First-principles data

DFT (LDA) gives L-SbOF a calculated band gap of 2.88 eV.
GW (G0W0 from r2SCAN) predicts that In4Al3PAs6 in R3m has a calculated band gap of 1.27 eV.
PBEsol+D3(BJ) gives Bi2S2Se in Immm a calculated band gap of 0.71 eV.
RS-DDH gives Rb2K3NaO2Te in Pmm2 a calculated band gap of 2.66 eV.
DFT-PBEsol gives HfRh2Cu in Fm-3m a calculated band gap of 0.00 eV.
rVV10 gives FeC2N2S2 in C2/m (+0.75% uniaxial strain along [100]) (remark: not the ground state) a calculated band gap of 0.00 eV. Experiment gives unstrained FeC2N2S2 (C2/m) a band gap of 3.2 eV (powder, diffuse reflectance).
DFT (LDA) gives MgSnSe2 in P-3m1 (on the lattice of MgGeSe2) a calculated band gap of 0.00 eV.
r2SCAN+rVV10 gives Zr3CoPtNiAl3 in P-6 a calculated band gap of 0.00 eV.
mBEEF gives Ca4SbTe2Cl in I4/mmm a calculated band gap of 1.83 eV.
DFT-HSE06 predicts that ordered Ga0.75Al0.25P in I-42m has a calculated band gap of 2.29 eV.
DFT-r2SCAN predicts that ZnTe in P63mc (at 1 GPa) has a calculated band gap of 1.90 eV. In the lab, ZnTe (F-43m) at ambient pressure shows a band gap of 2.2 eV (approximate).
DFT-r2SCAN predicts that ordered Ga0.75Al0.25P0.5As0.5 in Pmm2 (at 1 GPa) has a calculated band gap of 1.53 eV.
DFT-HSE06 gives ZnGaSn in Fmmm (remark: doubtful: it relaxed to a cell whose proportions differ from the given one's by over 8%) a calculated band gap of 0.00 eV.
DFT-HSE06 predicts that α-SnS in Pnma (at 3 GPa) has a calculated band gap of 0.97 eV. Measurements on SnS (Pnma) at ambient pressure find a band gap of 1.06 eV (single crystal, XPS and inverse photoemission).
DFT-HSE06 gives BaBi2Te4 in R-3m a calculated band gap of 1.01 eV.
r2SCAN0 gives Hg6SeTe5 in P3m1 a calculated band gap of 0.58 eV.
DFT-HSE06 gives VC in Cmcm (on the lattice of VB) a calculated band gap of 0.00 eV. Measurements on unstrained VC (NaCl type, Fm-3m) find a band gap of 0 eV (a metal, no gap).
DFT-r2SCAN predicts that LuAu4 in I4/mmm has a calculated band gap of 0.00 eV.
DFT (LDA) gives ZnGeS2 in R3m (on the lattice of ZnGeSe2) a calculated band gap of 1.15 eV.
MVS predicts that MgGa2SiN4 in I-42m has a calculated band gap of 3.65 eV.
WC predicts that MnAu2Ga in Fm-3m (on the lattice of MnCu2Ga) has a calculated band gap of 0.00 eV.
DFT (LDA) predicts that Li4NCl in R-3m has a calculated band gap of 1.62 eV.
MS0 predicts that MgAgZn2Se4 in I-42m has a calculated band gap of 0.00 eV.
DFT-HSE06 predicts that ordered KTe0.5Se1.5 in Cc (on the lattice of K2TeS3) has a calculated band gap of 2.51 eV.